Computed values

Q: What does vdW-DF2 give for Mn₂Ga₂Si in P-3m1 (ferromagnetic)?
A: The theoretical band gap is 0.00 eV.

Q: What does hybrid DFT (HSE06) give for hexagonal LiO ([1-100] axis strained uniaxially by -0.75%)?
A: The theoretical band gap is 4.61 eV.
Experimentally, unstrained LiO (P63/mmc) has an optical gap of 3.0 eV (powder, 295 K, UV/Vis diffuse reflectance).

Task: estimate the LMBJ result for Cd₃BeS₂Te₂ in Pmm2.
Answer: theoretical band gap 1.72 eV

Task: estimate the hybrid DFT (HSE06) result for SnSe2 in R-3m.
Answer: theoretical band gap 1.17 eV
Measurements on SnSe2 (CdI2 type, P-3m1) find a band gap of 0.97 eV (single crystal, 300 K, indirect, forbidden transitions, optical absorption edge).

Task: estimate the TASK result for CsInBr₃ in R-3.
Answer: theoretical band gap 1.24 eV

Q: What does WC give for Y₂ZnSb₄ in P-4m2?
A: The theoretical band gap is 0.00 eV.

Task: estimate the SOGGA11 result for SnCd3Se4 in I4/mmm (-3% biaxial strain in the (001) plane).
Answer: theoretical band gap 0.00 eV

Q: What does DFT (r2SCAN) give for Ag2TcF6 in P-3m1?
A: The theoretical band gap is 0.00 eV.

Task: estimate the SCAN result for C₄H₇BrINS₂ in Cc (P = 6 GPa).
Answer: theoretical band gap 2.62 eV

Task: estimate the DFT (r2SCAN) result for LuWF₆ in Fm-3m.
Answer: theoretical band gap 0.00 eV

Q: What does hybrid DFT (HSE06) give for SmCsSe2 in R-3m?
A: The theoretical band gap is 0.00 eV.

Task: estimate the rev-vdW-DF2 result for β-AgAlO₂ (uniaxial ε_[010] = +1.5%, ε_⊥ = 0).
Answer: theoretical band gap 0.80 eV
In experiments on unstrained AgAlO2 (Pna21), the band gap is 2.83 eV.

Q: What does r2SCAN+D3(BJ) give for C₁₀H₆F₆N₂O₂ in P-1?
A: The theoretical band gap is 3.36 eV.

Q: What does HSE12 give for LaYRe₂CSi₂ in Cm (at the lattice parameters of LaYFe₂CSi₂)?
A: The theoretical band gap is 0.00 eV.

Q: What does DFT (PBEsol) give for MgIrZn₂O₆ in R3 (P = 5 GPa)?
A: The theoretical band gap is 0.00 eV.

Q: What does SG4 give for LaInSe3 in R3m?
A: The theoretical band gap is 0.54 eV.

Task: estimate the B1WC result for S in P21/c.
Answer: theoretical band gap 3.31 eV
As measured, S (Fddd) has a band gap of 2.65 eV (direct).

Q: What does hybrid DFT (HSE06) give for Sr₂CuWO₆ in C2/m?
A: The theoretical band gap is 3.16 eV.

Task: estimate the DFT (PBEsol) result for TaNi₇ in Fm-3m (at the lattice parameters of CrNi₇).
Answer: theoretical band gap 0.00 eV

Task: estimate the DFT (r2SCAN) result for Mn₄Fe₃Pd in Fmmm.
Answer: theoretical band gap 0.00 eV

Q: What does mBEEF give for Ta₄C₃ in R-3m (at the lattice parameters of Hf₄C₃)?
A: The theoretical band gap is 0.00 eV.

Task: estimate the HISS result for LaMn₂ in Fd-3m (remark: not the ground state).
Answer: theoretical band gap 0.00 eV

Q: What does hybrid DFT (HSE06) give for SbScO₃ in R3m?
A: The theoretical band gap is 4.70 eV.

Task: estimate the r2SCAN+rVV10 result for Fe3Sn in Pm-3n.
Answer: theoretical band gap 0.00 eV